Calculated properties

crystal; space group; system; observed; method; remark; result
V4NiGa; Cmmm; -; -; MACE-MPA-0 (machine-learned potential); -; formation energy -0.07 eV per atom
BaAl2O4; Ama2; -; BaAl2O4 (P63): refractive index 1.683 (at 589 nm); AK13; -; "mean electronic relative permittivity 2.713; long-wavelength refractive index (mean over directions) 1.647"
SO3; Pnna; -; -; DSH; -; computed smallest direct gap 5.847 eV
Nb2AlC; R3m; -; -; OFR2; -; formation energy -0.60 eV per atom
Ba4ZnCd; P2/m; -; -; HISS; -; "density of states within about 0.4 eV of the Fermi level 0.870 states/eV per atom; energy of mixing from Ba2Zn and Ba2Cd in the I4/mmm structure 4.677 meV/atom"
AuAgSn4; P2/m; -; -; vdW-DF-cx; -; lowest optical phonon at the zone centre (negative if imaginary) 35.51 cm⁻¹
LiNbO3-type MgSiO3; -; external pressure of 4.5 GPa; MgSiO3 (clinoenstatite, P21/c) at ambient pressure: refractive index 1.66 (at 589 nm); HSE06+BSE; -; "binding energy of the lowest direct exciton 0.585 eV; energy of the lowest bright exciton 7.315 eV; refractive index at 589 nm with excitons 1.808"
RaGa2H6; R3m; -; -; PET-MAD-S 1.6 (machine-learned potential); -; formation energy -0.11 eV per atom
Ga2AlN2Sb; Cm; -; -; PET-OMAD-S (machine-learned potential); -; volume 15.3 Å³ per atom
WPt2SSe5; P3m1; -; -; rVV10; -; volume 21.8 Å³ per atom
VNO5; P4/nmm; -; -; HSE06+D3; -; "density 3.269 g/cm³; mean distance to the nearest neighbour 1.411 Å; lattice constant a 5.827 Å; mean distance from the N site to its 4 nearest neighbours 1.357 Å"
Pb3S2Se; C2/c; (001) biaxial strain, ε = -1.6%; -; r2SCAN+rVV10; -; "energy relative to the unstrained cell 3.544 meV/atom; mean in-plane stress, positive in tension -1.327 GPa"
V7Pt; I4/mmm; -; -; DFT-r2SCAN; -; volume 13.3 Å³ per atom
B3As2Sb; Imm2; +3% uniaxial strain parallel to [010]; -; DFT-r2SCAN; -; "energy relative to the unstrained cell 11.14 meV/atom; uniaxial stress, positive in tension 7.721 GPa"
Cs2TeN2; R-3m; -; -; DFT-HSE06; -; lowest optical phonon at the zone centre (negative if imaginary) 51.65 cm⁻¹
half-Heusler NbRuSb; -; -; -; PET-MAD-S 1.6 (machine-learned potential); -; formation energy -0.53 eV per atom
InAlB2Sb4; Pmm2; -; -; PET-MAD-S 1.6 (machine-learned potential); -; "shear modulus (Hill average) 37.01 GPa; Young's modulus (Hill average) 93.48 GPa; highest zone-centre vibration of the computed cell 523.8 cm⁻¹; Poisson's ratio (Hill average) 0.263; Vickers hardness (empirical estimate) 5.588 GPa; longitudinal speed of sound in a polycrystal 4.568 km/s"
AgLaF4; P4/mmm; -; -; DFT-PBEsol; -; "shear modulus (Hill average) 21.72 GPa; Young's modulus (Hill average) 59.44 GPa; elastic constant C11 141.0 GPa; elastic constant C12 65.04 GPa; elastic constant C13 47.70 GPa"
LaPt; Cmcm; -; -; DFT-r2SCAN; -; volume 25.3 Å³ per atom
CuMg2GaS4; I-4; -; -; DFT-PBEsol; doubtful; hole mass (harmonic mean over directions) 0.739 m_e
cubic perovskite SrSiO3; -; external pressure of 10 GPa; SrSiO3 (C2/c) at ambient pressure: volume 14.92 Å³/atom (293 K, diffraction); r2SCAN+D4; -; volume 9.3 Å³ per atom
ordered SbSe1.5S0.5; Cm; -; -; DFT (LDA); doubtful: it includes the strain energy of another functional's geometry; formation energy -0.20 eV per atom
zinc-blende AlP; -; -; -; DFT-PBEsol; -; volume 20.5 Å³ per atom
TiTa2W3; Amm2; -; -; EAM (force field); -; bulk modulus 215 GPa